Computed values

| Crystal | Space group | System | Functional | Remark | Result | measured |
|---|---|---|---|---|---|---|
| MoW<sub>2</sub>Se<sub>2</sub>Te<sub>4</sub> | P3m1, trigonal | neutral W vacancy (V<sub>W</sub>) (next to 6 Te), relative to the pure elements, supercell of 36 atoms | r²SCAN+rVV10 | - | formation energy 2.4 eV | - |
| CrMnCsF<sub>6</sub> | P312, trigonal | neutral Li in an interstitial position (Li<sub>i</sub>), calculated in a cell of 27 atoms | rSCAN | - | calculated maximum gap around the Fermi energy 2.157 eV; calculated energy gap between occupied and unoccupied states 0.000 eV | - |
| Ba<sub>2</sub>Ge<sub>2</sub>As<sub>3</sub>P | C2, monoclinic | - | MACE-MPA-0 (machine-learned potential) | - | mean atomic volume 28 Å³/atom | - |
| In<sub>4</sub>CuPd<sub>5</sub> (110) | P4/mmm, tetragonal | 6.8-Å-thick slab | r²SCAN | doubtful | electronic density of states near the Fermi level (within about 0.2 eV) 0.400 states/eV per atom | - |
| Ba4Sr2Ca3 | C2/m | - | r²SCAN | - | mean atomic volume 56 Å³/atom | - |
| Al<sub>6</sub>PtSr | P4/mmm, tetragonal | Ag at the Pt position (Ag<sub>Pt</sub>), 1 of 4 replaced | PBEsol | - | substitution energy 2.5 eV | - |
| europium dihydride (010) | Pnma, orthorhombic | 3.6-Å-thick slab | r²SCAN | - | electron affinity χ 2.0 eV | - |
| wolframite-type scandium orthotantalate | - | In at the Ta position (In<sub>Ta</sub>), 1 of 8 replaced | r²SCAN | - | calculated maximum gap around the Fermi energy 3.780 eV; calculated energy gap between occupied and unoccupied states 0.564 eV | - |
| Ru<sub>5</sub>Si<sub>3</sub> | P6<sub>3</sub>/mcm, hexagonal | neutral antisite Si on the Ru sublattice (Si<sub>Ru</sub>) (14-fold site), 32-atom cell, Ru-rich growth conditions | r²SCAN | - | formation energy 1.8 eV | - |
| BaPdAg2Ga4 | R-3m | (10-10) surface, 6.3 Å film | LDA | doubtful: it includes the strain energy of another functional's geometry | γ<sub>surf</sub> 1.1 J m⁻² | - |
| RuSr<sub>2</sub>H<sub>6</sub> (110) | Fm-3m, cubic | 5.3-Å-thick slab | HISS | - | E<sub>vac</sub> − E<sub>VBM</sub> 5.1 eV | - |
| Co<sub>3</sub>Fe<sub>5</sub>B<sub>4</sub> | Cm, monoclinic | neutral Co vacancy (V<sub>Co</sub>) (next to 4 B, 4 Co and 7 Fe), calculated in a cell of 36 atoms | r²SCAN | - | electronic density of states near the Fermi level (within about 0.4 eV) 0.518 states/eV per atom; spin polarisation in the vicinity of the Fermi level -49.90 %; total spin magnetic moment of the cell 45.84 μB; largest local spin magnetic moment μ<sub>spin</sub> 2.811 μB | - |
| clinopyroxene MgGeO3 | C2/c | P substituting for O (site 2 of 3), 1 in 24 | SCAN | - | calculated maximum gap around the Fermi energy 1.053 eV; calculated energy gap between occupied and unoccupied states 1.053 eV | undoped MgGeO3 (Pbca): optical gap 5.68 eV (polycrystal, 295 K, diffuse reflectance) |
| GaFe<sub>4</sub>W<sub>3</sub> | Pmmm, orthorhombic | - | r²SCAN | - | bulk elastic modulus 201 GPa | - |
| Ni<sub>2</sub>PtSi<sub>3</sub> | R3m, rhombohedral | Al at the Si position (Al<sub>Si</sub>) (site 1 of 3), 1 of 12 replaced | PET-OMAD-S (machine-learned potential) | - | substitution energy -0.3 eV | - |
| Co<sub>4</sub>Mo<sub>4</sub>GeSi<sub>3</sub> | C2, monoclinic | - | r²SCAN+SOC | - | electronic density of states near the Fermi level (within about 0.4 eV) 0.653 states/eV per atom | - |
| TaHfVC<sub>3</sub> (100) | I4mm, tetragonal | 6.3-Å-thick slab | HISS+SOC | - | work function Φ 4.1 eV | - |
| Pb<sub>5</sub>S<sub>2</sub>Te<sub>3</sub> | C2/m, monoclinic | As at the Te position (As<sub>Te</sub>) (site 1 of 2), 1 of 9 replaced | r²SCAN | - | unit-cell parameter a 7.640 Å; lattice parameter b 4.453 Å; c 18.28 Å; average bond length at the dopant site (6 nearest neighbors) 2.995 Å; lattice volume change on a per-atom basis -1.873 % | - |
| CaYRh4Ge4 | Cmmm | Ir substituting for Rh, 1 in 12 | r²SCAN | - | substitution energy 0.3 eV | - |
| RuUB<sub>4</sub> | Cmmm, orthorhombic | neutral B vacancy (V<sub>B</sub>) (site 3 of 3), relative to the pure elements, supercell of 24 atoms | MACE-MPA-0 (machine-learned potential) | - | formation energy 1.3 eV | - |
| InTi<sub>5</sub> | P-62m, hexagonal | neutral antisite In on the Ti sublattice (In<sub>Ti</sub>) (next to 2 In and 10 Ti), calculated in a cell of 36 atoms | r²SCAN | - | average outward displacement of the defect's nearest neighbors 0.044 Å; maximum change in position of a host atom 0.139 Å | - |
| MoZrPdSe<sub>6</sub> | Cm, monoclinic | neutral Se vacancy (V<sub>Se</sub>) (site 4 of 6), relative to the pure elements, supercell of 27 atoms | OFR2 | doubtful: it includes the strain energy of another functional's geometry | formation energy 1.1 eV | - |
| ZrKF<sub>5</sub> | Immm, orthorhombic | - | SevenNet-l3i5+D3(BJ) (machine-learned potential) | - | bulk elastic modulus 32 GPa | - |
| AlTaTiN (11-20) | P-6m2, hexagonal | 4.5-Å-thick slab | PBEsol | - | electronic density of states near the Fermi level (within about 0.2 eV) 0.645 states/eV per atom | - |
| CuRh<sub>2</sub>Zr | Fm-3m, cubic | Co at the Cu position (Co<sub>Cu</sub>), 1 of 8 replaced | SevenNet-0 (machine-learned potential) | - | substitution energy 0.7 eV | - |
| RhTi<sub>2</sub> | Cmcm, orthorhombic | neutral Ti vacancy (V<sub>Ti</sub>) (next to 4 Rh and 10 Ti), calculated in a cell of 36 atoms | r²SCAN | - | electronic density of states near the Fermi level (within about 0.4 eV) 0.877 states/eV per atom | - |
| MoTi<sub>2</sub>CrN<sub>4</sub> | P3m1, trigonal | - | PBEsol | - | ΔH<sub>f</sub> -1.1 eV/atom | - |
| V<sub>2</sub>CS | P6<sub>3</sub>/mmc, hexagonal | Mg at the vanadium position (Mg<sub>V</sub>), 1 of 16 replaced | MACE-MPA-0 (machine-learned potential) | - | substitution energy 1.5 eV | - |
| InAl2C | P63/mmc | (10-10) surface, 8.1 Å film | HISS | doubtful: the k-mesh, or the interpolation on it, may be too coarse | work function Φ 3.8 eV | - |
| MnCaF<sub>6</sub> (001) | Fm-3m, cubic | 12.1-Å-thick slab | MS-B86bl | - | electron affinity χ 5.4 eV | - |
| BaB<sub>2</sub>GeO<sub>6</sub> | R-3, rhombohedral | Al at the B position (Al<sub>B</sub>), Al doping level: 12.5% | HSE06 | - | calculated maximum gap around the Fermi energy 5.866 eV; calculated energy gap between occupied and unoccupied states 5.866 eV | - |
| MnAsS<sub>4</sub> | C2/m, monoclinic | freestanding sheet, 2L | HSE06 | - | electronic density of states near the Fermi level (within about 0.2 eV) 0.138 states/eV per atom; spin polarisation in the vicinity of the Fermi level -15.94 %; largest local spin magnetic moment μ<sub>spin</sub> 3.160 μB | - |